Calculated properties

Crystal, Space group, Case, Functional, Remark, Result, experimental value
hafnium titanate, "P2_12_12, no. 18", -1% biaxial strain in the (001) plane, PET-OMat-S (machine-learned potential), -, "energy relative to the unstrained cell 2.341 meV/atom; mean in-plane stress, positive in tension -3.305 GPa", -
Bi8Te9, "R-3m, no. 166", +1.5% uniaxial strain along [11-20], PBE+D3(BJ), -, volume 34 Å³/atom, unstrained Bi8Te9 (R-3m): volume = 34.02 Å³/atom (diffraction)
beta-NbRu, -, -, PBE, -, lattice constant a 3.174 Å; density 10.07 g/cm³; mean distance to the nearest neighbour 2.749 Å, "a = 3.176 Å (β austenite, B2, high-temperature phase)"
Gd4CoIn, "F-43m, no. 216", -, PBE+U, -, lattice constant a 13.70 Å, -
w-BN, P63mc, +1.5% biaxial strain in the (0001) plane, WC, -, mean electron mass 0.42 m_e, -
WCo2Al, "Fm-3m, no. 225", spins ferromagnetic, LDA, -, net moment 0.3 μB/atom, -
Sn2Si6CGe7, "P3m1, no. 156", -, r2SCAN, -, density of states within about 0.4 eV of the Fermi level 0.110 states/eV per atom, -
CoNi2Cu2, "R3m, no. 160", +1.5% biaxial strain in the (0001) plane, r2SCAN, -, calculated band gap 0.0 eV, -
NbVSiGe, "Pmmm, no. 47", -, PBE, -, density 6.673 g/cm³; mean distance to the nearest neighbour 2.589 Å; lattice constant a 3.454 Å; lattice constant b 3.859 Å; lattice constant c 4.567 Å; mean distance from the V site to its 12 nearest neighbours 2.814 Å, -
Ga2CS, R3m, -2% uniaxial strain along [0001], PBE, -, volume 16 Å³/atom, -
dicobalt germanide, "Pnma, no. 62", -, PW91, doubtful: it includes the strain energy of another functional's geometry, energy of formation -0.1 eV/atom, -
SnGe3SSe3, "Pm, no. 6", +2.4% uniaxial strain along [010], rev-vdW-DF2, -, calculated band gap 0.7 eV, -